First-principles data

vdW-DF-C09 gives Al2InGaSe2S2 [Cm] (Cm order with 67% unlike pairs) (remark: doubtful: it includes the strain energy of another functional's geometry) a ΔE_f of -0.69 eV atom⁻¹.
DFT-PBEsol gives BaAu2O2 [I41/amd] a ΔE_f of -1.13 eV atom⁻¹.
hybrid DFT (HSE06) predicts that MgCd2ZnSe4 [P1] has a ΔE_f of -0.94 eV atom⁻¹.
mBEEF predicts that Ir2Ge3 [C2/c] (remark: doubtful: it includes the strain energy of another functional's geometry) has a ΔE_f of -0.31 eV atom⁻¹.
DFT (r2SCAN) predicts that Cu2MnGeS2Te2 [C2] has a ΔE_f of -0.39 eV atom⁻¹.
DFT-PBEsol gives FeNi5 [P-62m] a ΔE_f of -0.04 eV atom⁻¹.
SevenNet-0 (machine-learned potential) gives FeNi2Ag [P4/mmm] (remark: doubtful: it relaxed to a cell whose proportions differ from the given one's by over 8%) a ΔE_f of 0.09 eV atom⁻¹.
GAM predicts that Ba2BiInS5 [Cmc21] (remark: doubtful: it includes the strain energy of another functional's geometry) has a ΔE_f of -1.08 eV atom⁻¹.
hybrid DFT (HSE06) gives CdHg3STe3 [Amm2] a ΔE_f of -0.30 eV atom⁻¹.
hybrid DFT (HSE06) predicts that Pd4InSn2Sb [I4/mmm] has a ΔE_f of -0.36 eV atom⁻¹.
hybrid DFT (HSE06) gives InYSe2 [C2/c] (remark: doubtful: it includes the strain energy of another functional's geometry) a ΔE_f of -1.21 eV atom⁻¹.
PET-OMat-S (machine-learned potential) predicts that MnIrNiAl [Pmmm] has a ΔE_f of -0.49 eV atom⁻¹.
rev-vdW-DF2 predicts that Ta3NbAl12 [Im-3m] has a ΔE_f of -0.18 eV atom⁻¹.
WC gives MgHf3C [Pm-3m] a ΔE_f of -0.35 eV atom⁻¹.
DFT (r2SCAN) predicts that Ru5Ir2Ni [R-3m] has a ΔE_f of 0.40 eV atom⁻¹.
WC gives Ca2BiNbO6 [C2/m] (remark: doubtful: it includes the strain energy of another functional's geometry) a ΔE_f of -2.53 eV atom⁻¹.
DFT (LDA) gives Ba2SBr2 [R-3m] (remark: doubtful: it includes the strain energy of another functional's geometry) a ΔE_f of -2.31 eV atom⁻¹.
rev-vdW-DF2 predicts that GeSbTe3 [R-3] has a ΔE_f of -0.08 eV atom⁻¹.
hybrid DFT (HSE06) gives ordered Y2Te0.75Se0.25 [Amm2] (remark: doubtful: it includes the strain energy of another functional's geometry) a ΔE_f of -0.97 eV atom⁻¹.
r²SCAN-L gives ScPt2Hg [P4/mmm] a ΔE_f of -0.65 eV atom⁻¹.
AM05 gives TiCrN [P4/nmm] (remark: doubtful: it includes the strain energy of another functional's geometry) a ΔE_f of -1.33 eV atom⁻¹.
DFT (LDA) predicts that In3Bi6SbAs2 [C2/m] (remark: doubtful: it includes the strain energy of another functional's geometry) has a ΔE_f of 0.08 eV atom⁻¹.
DFT-PBEsol predicts that Sc2MnIr2NiAl2 [P-4m2] has a ΔE_f of -0.68 eV atom⁻¹.
r²SCAN+D3(BJ) predicts that In3Ga3Sb5As [Pm] has a ΔE_f of -0.14 eV atom⁻¹.
mBEEF gives CaCu6As2 [P4/mmm] (remark: doubtful: it includes the strain energy of another functional's geometry) a ΔE_f of -0.29 eV atom⁻¹.
hybrid DFT (HSE06) gives RbMg4Bi3 [P4/mmm] (remark: doubtful: it includes the strain energy of another functional's geometry) a ΔE_f of -0.46 eV atom⁻¹.
hybrid DFT (HSE06) gives K3In2Br5 [I4/mmm] (remark: doubtful: it includes the strain energy of another functional's geometry) a ΔE_f of -1.45 eV atom⁻¹.
DFT (LDA) gives BaNiCu2 [R-3m] (remark: doubtful: it includes the strain energy of another functional's geometry) a ΔE_f of 0.04 eV atom⁻¹.
DFT (r2SCAN) gives MgTaRuCu [P4222] a ΔE_f of -0.13 eV atom⁻¹.
As measured, In0.8Pb0.2 (alloy, I4/mmm) has a formation enthalpy of 0.7949 kJ/mol (315 K, liquid tin solution calorimetry). RPA@r²SCAN gives In4Pb [P-3m1] (remark: doubtful: it includes the strain energy of another functional's geometry) a ΔE_f of 0.02 eV atom⁻¹.
DFT-PBEsol predicts that FeTi2BiO6 [I4mm] (remark: doubtful) has a ΔE_f of -2.15 eV atom⁻¹.
PET-OMat-S (machine-learned potential) predicts that Cu5SnSi [P4/mmm] has a ΔE_f of 0.02 eV atom⁻¹.